First-principles data

- Ba6Cu3Sn3SbSe16 (R3c), temperature: 300: r²SCAN lattice thermal conductivity κL in the c direction at room temperature from the phonon BTE with the r2SCAN functional 0.71 W m⁻¹ K⁻¹
- Ti5MoB4C2N2 (R-3m): r²SCAN modulus of elasticity in shear 231 GPa, Young's modulus of elasticity 544 GPa
- (010)-oriented orthorhombic IrSr3 surface (Cmcm, #63): r2SCAN+rVV10 surface energy per unit area 0.37 J/m2
- rhombohedral Cr2S3 (R-3c, #167), temperature: 300: Boltzmann equation in r2SCAN (remark: without scattering by spins) average lattice thermal conductivity at room temperature (r2SCAN) 24.8 W m⁻¹ K⁻¹, minimum over directions of the lattice thermal conductivity κl at room temperature from r2SCAN Boltzmann transport 22.42 W m⁻¹ K⁻¹, κL,max/κL,min at room temperature (r2SCAN, BTE) 1.31 [measured: Cr2S3 (phase not stated): thermal conductivity = 2.43 W/(m K)]
- MnGe2O6 (P42/mnm), (110) surface: r²SCAN IP 7.77 eV
- monoclinic NiPb2TeO6 (C2/m, #12): HSE06 magnetic moment per atom 0.00 μB/atom
- KBa3Zr2Nb2O12 (P-4m2): r²SCAN transport spin polarisation Pt (negative for minority spin) 0.00 %, smallest unscreened plasma frequency for any polarisation direction 2.51 eV, largest principal plasma frequency 2.55 eV, resistivity × mean free path (ρλ) 32.6 10⁻¹⁶ Ω m², (ρλ)_min (best transport axis) 32.6 10⁻¹⁶ Ω m², highest ρλ among the transport axes 32.6 10⁻¹⁶ Ω m²
- CdI2-type NiTe2: r2SCAN+rVV10 mean atomic volume 22.6 Å³ per atom [measured: volume = 22.94 Å³/atom (diffraction)]
- monoclinic Ag2Zn2FeP3O12 (C2/c, #15): r2SCAN+U maximum local magnetic moment 4.06 μ_B, volume magnetization μ0M 0.00 T, lowest energy among non-FM spin configurations, referenced to FM -9 meV per magnetic atom
- tetragonal ZnThSiO (P4/nmm, #129): HSE06 E_form -1.75 eV per atom
- LiLuF4 (I41/a): r²SCAN high-frequency dielectric constant ε∞ 2.28, min. optical phonon freq. (Γ point) 129 cm⁻¹, top of the phonon spectrum at Γ with the LO–TO correction applied 585 cm⁻¹
- orthorhombic MgCuCsTe3 (Cmcm, #63): r2SCAN, for the best-conducting or the mean polarisation (remark: above a zero of ε1 at 2.94 eV that is too damped to count) lowest plasmon excitation energy (polarization-averaged or polarized along the best-conducting direction) 9.38 eV
- tetragonal PdZn2O3 (P42/mmc, #131): r²SCAN crystal density 6.55 g/cm³, formation energy with respect to competing phases 23 meV atom⁻¹, cohesive energy Ec 3.86 eV per atom
- calcite LuBO3 (R-3c): r²SCAN high-frequency dielectric constant ε∞ 3.26, min. optical phonon freq. (Γ point) 104 cm⁻¹, top of the phonon spectrum at Γ with the LO–TO correction applied 1376 cm⁻¹
- trigonal LaLi3Sb2 (P-3m1, #164): r²SCAN bulk modulus K 43 GPa
- trigonal InGeTaO6 (P312, #149): r²SCAN E_form -2.28 eV per atom